GeO$_{8}$SiSn$_{2}$ (P1), +1.6% biaxial strain parallel to (010), zero out-of-plane strain / GGA-PBEsol / calculated smallest direct gap: 2.593 eV
FeNi (Pm$\bar{3}$m) / rev-vdW-DF2 / volume: 11.3 Å³ per atom [experiment: FeNi (P4/mmm): volume 11.49 Å³/atom (diffraction)]
InAu3S2 (Pmma) / PBEsol+D3(BJ) (remark: doubtful: it includes the strain energy of another functional's geometry) / formation energy: 0.10 eV per atom
Mo$_{3}$S$_{5}$Se$_{3}$Ta (P3m1), under biaxial strain of +3% in the (0001) plane / rev-vdW-DF2 / calculated band gap: 0.00 eV
AlHf (Pmma) / GGA-PBEsol / density of states within about 0.4 eV of the Fermi level: 0.752 states/eV per atom / energy relative to the P-6m2 order: -103.1 meV/atom
cubic F$_{6}$K$_{2}$Si (Fm$\bar{3}$m), +1.5% [111] uniaxial strain / GGA-PBEsol / energy relative to the unstrained cell: 0.267 meV/atom / uniaxial stress, positive in tension: 0.404 GPa
2H-S$_{2}$Sn (P$\bar{3}$m1) / PBE+D3(BJ) / static dielectric constant: 15.4 [experiment: static permittivity 6.2 (along c)]
CaCu$_{2}$La$_{2}$O$_{6}$ (I4/mmm) / PBE+D3 / density of states within about 0.4 eV of the Fermi level: 0.157 states/eV per atom
Ba1 Ca1 O6 Sn2 (P4/mmm), on the lattice of CaBaTi2O6 / r²SCAN (remark: doubtful) / hole mass (harmonic mean over directions): 1.268 m_e
S$_{6}$SeZn$_{7}$ (Imm2) / r²SCAN / volume: 20.0 Å³ per atom
AlIn$_{3}$N$_{4}$ (R3m), -3% biaxial strain parallel to (10$\bar{1}$0), zero out-of-plane strain / GFN1-xTB (tight binding) / energy relative to the unstrained cell: 18.22 meV/atom / mean in-plane stress, positive in tension: -6.359 GPa
B$_{2}$BaMnO$_{6}$ (R$\bar{3}$c) / PBE+U / formation energy: -2.71 eV per atom